Calculated properties

## Cu2Sb-type MnAlGe
PBEsol+SOC results
density of states within about 0.4 eV of the Fermi level: 0.508 states/eV per atom
largest spin moment on one atom: 2.107 μB
largest orbital moment on one atom, in size: 0.024 μB
measured: ordered moment = 1.4 μB (powder, for Mn, neutron diffraction)

## MgLa$_{2}$YO (space group P4/mmm, No. 123)
vdW-DF-cx results
density of states within about 0.4 eV of the Fermi level: 0.866 states/eV per atom

## AuSb$_{4}$Te$_{7}$ (space group P-3m1, No. 164), tin-on-antimony substitution (Sn$_\text{Sb}$) (site 2 of 2), 1 in 12
r²SCAN+rVV10 results
density of states within about 0.4 eV of the Fermi level: 0.372 states/eV per atom

## Sc$_{3}$TlB (space group R-3m, No. 166), carbon-on-boron substitution (C$_\text{B}$), 1 in 7
rev-vdW-DF2 results
density of states within about 0.4 eV of the Fermi level: 0.918 states/eV per atom

## famatinite-type Cu$_{3}$SbSe$_{4}$
HSE results
density of states within about 0.4 eV of the Fermi level: 0.046 states/eV per atom

## YOs2Si2 (space group I4/mmm)
HSE results
density of states within about 0.4 eV of the Fermi level: 0.427 states/eV per atom

## TiNb2Mo (space group Fm-3m), Sn substituting for Nb, 1 in 32
HSE results
density of states within about 0.4 eV of the Fermi level: 1.117 states/eV per atom

## Sr$_{2}$Au$_{4}$InSn$_{3}$ (space group P-4m2, No. 115)
BEEF-vdW results
density of states within about 0.4 eV of the Fermi level: 0.405 states/eV per atom

## ordered YNi$_{2}$Ge$_{1.5}$Si$_{0.5}$ (space group P-4m2, No. 115)
r²SCAN results
density of states within about 0.4 eV of the Fermi level: 0.501 states/eV per atom

## Sc$_{6}$RuTe$_{2}$ (space group P31m, No. 157), phosphorus-on-tellurium substitution (P$_\text{Te}$), 1 in 6
HSE results
density of states within about 0.4 eV of the Fermi level: 0.614 states/eV per atom

## Fe$_{3}$Si (space group P4/mmm, No. 123), neutral iron antisite on the silicon site (Fe$_\text{Si}$), 32-atom cell
r²SCAN results
density of states within about 0.4 eV of the Fermi level: 0.739 states/eV per atom
spin polarisation near the Fermi level: -27.85 %
net spin moment of the cell: 54.09 μB
largest spin moment on one atom: 2.627 μB

## La2Pt4InSi3 (space group C222), Ge substituting for Si (4-fold site), 1 in 9
TM results
density of states within about 0.4 eV of the Fermi level: 0.513 states/eV per atom

## Ta$_{5}$MoIr$_{6}$ (space group Cm, No. 8), middle pair
r²SCAN results
density of states within about 0.4 eV of the Fermi level: 0.669 states/eV per atom

## In$_{2}$Au$_{2}$Sn (space group P-3m1, No. 164)
HSE results
density of states within about 0.4 eV of the Fermi level: 0.382 states/eV per atom

## SrPd4In6 (space group I-42m), Zn substituting for Pd, 1 in 12
GGA-PBEsol results
density of states within about 0.4 eV of the Fermi level: 0.404 states/eV per atom

## YbBi$_{2}$O$_{4}$Cl (space group P4/mmm, No. 123)
GGA-PBEsol results
density of states within about 0.4 eV of the Fermi level: 0.503 states/eV per atom

## Ca$_{3}$Ir$_{2}$Ga (space group R-3c, No. 167)
MS1 results
density of states within about 0.4 eV of the Fermi level: 0.493 states/eV per atom

## A15 Mo$_{3}$Ir, zinc-on-iridium substitution (Zn$_\text{Ir}$), 1 in 8
r²SCAN results
density of states within about 0.4 eV of the Fermi level: 0.969 states/eV per atom

## PtSbS (space group P2$_{1}$3, No. 198), neutral antimony-site vacancy (V$_\text{Sb}$), 24-atom cell
r²SCAN results
density of states within about 0.4 eV of the Fermi level: 0.442 states/eV per atom

## Ta$_{3}$In$_{2}$Se$_{6}$ (space group C2, No. 5), neutral indium antisite on the tantalum site (In$_\text{Ta}$) (site 2 of 2), 33-atom cell
BEEF-vdW results
density of states within about 0.4 eV of the Fermi level: 0.219 states/eV per atom

## Sc$_{2}$NbB$_{6}$ (space group P6/mmm, No. 191), carbon-on-boron substitution (C$_\text{B}$), 5.56% C
r²SCAN+rVV10 results
density of states within about 0.4 eV of the Fermi level: 0.141 states/eV per atom

## La$_{2}$Au$_{4}$Ga$_{3}$Sb (space group P-4m2, No. 115), neutral gallium-site vacancy (V$_\text{Ga}$) (5-fold site), 30-atom cell
GGA-PBEsol results
density of states within about 0.4 eV of the Fermi level: 0.510 states/eV per atom

## Ti$_{8}$Co$_{2}$PdSb$_{4}$ (space group C2, No. 5)
GGA-PBEsol results
density of states within about 0.4 eV of the Fermi level: 0.945 states/eV per atom

## Ba$_{2}$Al$_{3}$ (space group P-1, No. 2), mercury-on-aluminum substitution (Hg$_\text{Al}$) (site 1 of 2), 1 in 18
HISS results
density of states within about 0.4 eV of the Fermi level: 0.454 states/eV per atom